At the GGA-PBE level, CdMgW2O8 (P2) (remark: doubtful) shows a me* of 2.38 m_0. According to GGA-PBEsol, Cu₃NbSe₃S (R3m) has a me* of 1.08 m_0. According to GGA-PBEsol, CdZn4S4Se (R3m) has a me* of 0.14 m_0. According to rev-vdW-DF2, ottemannite tin sesquisulfide (Pnma) (remark: doubtful) has a me* of 0.52 m_0. According to mBJ, ordered InAl₀.₅Ga₀.₅S₃ (P1) has a me* of 0.36 m_0. According to DFT-LDA, ordered In₀.₅Ga₀.₅AlO₃ (Cm) ((010) plane strained biaxially by +1.5%, remaining dimensions unchanged) has a me* of 0.30 m_0. At the SCAN level, AlBP2 (P3m1) (+1% biaxial strain in the (0001) plane) shows a me* of 0.41 m_0. According to PBE+D3(BJ), ordered W₀.₅Mo₀.₅Se₀.₂₅S₁.₇₅ (Cm) (remark: doubtful) has a me* of 0.54 m_0. At the GFN1-xTB (tight binding) level, MoSSe (Cm) ((100) plane strained biaxially by -2.4%) (remark: doubtful) shows a me* of 0.89 m_0. At the GGA-PBEsol level, silica (Pccn) ((100) plane strained biaxially by +3%, remaining dimensions unchanged) shows a me* of 0.51 m_0. As measured, SiO2 (amorphous) has an electron mass of 0.5 m_e (film, tunnelling effective mass, thermally grown thin oxide, Fowler-Nordheim tunnelling). According to DFT-LDA, In3AlN4 (Pc) has a me* of 0.09 m_0. According to rev-vdW-DF2, GeBi3SbTe7 (P3m1) (+2.4% uniaxial strain along [11-20], other dimensions held) (remark: doubtful: the gap is so narrow that the bands may be inverted) has a me* of 0.11 m_0. At the GGA-PBE level, Mg2ZnO3 (C2/m) (-1.5% biaxial strain in the (001) plane) shows a me* of 0.30 m_0. According to GGA-PBEsol, GaAl5N3P3 (Cm) (-0.5% biaxial strain in the (001) plane) has a me* of 0.27 m_0. According to GGA-PBE, matlockite PbFCl has a me* of 0.43 m_0. At the WC level, K₂HF (P4/mmm) ((110) plane strained biaxially by +1%) shows a me* of 0.74 m_0. According to r2SCAN meta-GGA, ordered Sn₀.₇₅Si₀.₂₅O₂ (P2/m) has a me* of 0.25 m_0. According to r2SCAN meta-GGA, Be₂ZnF₆ (C222) ((001) plane strained biaxially by +0.8%) has a me* of 0.77 m_0. According to r2SCAN+D4, BiSbSe3 (R3m) has a me* of 0.15 m_0. At the PBE+D3 level, Ge2SiN4 (Cc) (-1.5% biaxial strain in the (001) plane, other dimensions held) shows a me* of 0.32 m_0. At the rev-vdW-DF2 level, ordered Hf₀.₅Zr₀.₂₅Ti₀.₂₅O₂ (C222) ((001) plane strained biaxially by +4.5%) (remark: doubtful) shows a me* of 1.01 m_0. According to GLLB-SC, corundum-type gallium oxide (+1% [0001] uniaxial strain) has a me* of 0.27 m_0. In the lab, Ga2O3 (alpha (corundum, rhombohedral), R-3c) shows an electron mass of 0.316 m_e (film, along c, infrared ellipsometry). According to GGA-PBE, wurtzite lithium chloride has a me* of 0.52 m_0. At the GGA-PBEsol level, Sr2HfTiO6 (Amm2) shows a me* of 2.24 m_0. At the GGA-PBE level, ordered In₀.₂Ga₀.₆Al₀.₂N (R3m) shows a me* of 0.13 m_0. According to GLLB-SC, ordered Cd₀.₂₅Zn₀.₇₅S (P3m1) has a me* of 0.19 m_0. At the r2SCAN+D3(BJ) level, ordered Sc₀.₇₅Al₀.₂₅N (Pm) (lattice fixed to that of In₃AlN₄) (remark: doubtful) shows a me* of 1.45 m_0. According to GGA-PBEsol, La₄Zr₃O₁₂ (R3̄) (shear strain of +4.5% between the [112̄0] and [0001] directions) has a me* of 1.64 m_0. According to r2SCAN meta-GGA, cassiterite (tin dioxide) has a me* of 0.22 m_0. Experimentally, it has an electron mass of 0.3 m_e (density-of-states). According to GGA-PBEsol, ordered Hf₀.₅Zr₀.₅Se₂ (P2₁/m) (-3% [100] uniaxial strain) has a me* of 0.37 m_0. At the LAK level, ScIn₃O₆ (R3) shows a me* of 0.29 m_0. According to GGA-PBEsol, CaZrTa₂O₈ (C2) ((100) plane strained biaxially by -0.5%) has a me* of 1.14 m_0.